First-principles data

Calculations on the (100) facet of tetragonal BaO2 (9.4 Å thick film) with HSE06 yield a theoretical band gap Eg of 2.70 eV. Calculations on cubic LuAlF6 (Fm-3m) with DD-r2SCANH yield a theoretical band gap Eg of 13.37 eV. With HSE06, we obtain for the (10-10) facet of hexagonal Sc3Rh2PdGa3 (P-62m) (18.6 Å thick film) a theoretical band gap Eg of 0.00 eV. With PBEsol, we obtain for monoclinic Cd6Zn4Se2TeS7 (Pm) (remark: doubtful: the gap is so narrow that the bands may be crossed or inverted) a theoretical band gap Eg of 0.11 eV. Calculations on AuInO2 (R-3m) with OFR2 yield a theoretical band gap Eg of 0.00 eV. Calculations on orthorhombic MgZn2Te3 (C222_1) with HISS yield a theoretical band gap Eg of 2.81 eV. With vdW-DF-cx, we obtain for the (001) facet of tetragonal CaMg4Au2 (P4_2/mnm) (6.7 Å thick film) a theoretical band gap Eg of 0.00 eV. Calculations on the (001) surface of In4Bi (C2/m) (16.5 Å film) with PBEsol yield a theoretical band gap Eg of 0.00 eV. With GFN1-xTB (tight binding), we obtain for 1T-NbS2 a theoretical band gap Eg of 0.00 eV. Experimentally, NbS2 (P63/mmc) has a band gap of 0 eV (a metal, no gap). With HISS, we obtain for trigonal HfPt2O6 (P-31m) a theoretical band gap Eg of 4.20 eV. Calculations on the (010) facet of monoclinic SnSi6C (Cm) (7.3 Å thick film) with r²SCAN (remark: doubtful: the gap is so narrow that the bands may be crossed or inverted) yield a theoretical band gap Eg of 0.11 eV. With HSE06, we obtain for the (100) surface of Au5In2 (C2/c) (13.1 Å film) a theoretical band gap Eg of 0.00 eV. Calculations on the (11-20) facet of rhombohedral Ga3AlN2P2 (R3m) (8.8 Å thick film) with r2SCAN+SOC yield a theoretical band gap Eg of 0.79 eV. Calculations on the (100) surface of In2TiO3 (Pnma) (17.9 Å film) with HSE06 yield a theoretical band gap Eg of 1.68 eV. With r²SCAN, we obtain for the (110) surface of TiV2 (I4/mmm) (6.4 Å film) a theoretical band gap Eg of 0.00 eV. With HSE06, we obtain for Tl2Cu2SnSe4 (Fmm2) a theoretical band gap Eg of 0.89 eV.